Simulation summary

- monoclinic Y2Fe2Ga2C (C2/m, monoclinic): r2SCAN volume 16.8 Å³/atom
- monoclinic Ba3La2(CO3)5F2 (C2/m, monoclinic): r2SCAN volume 13.4 Å³/atom; vs experiment: volume = 13.46 Å³/atom (diffraction)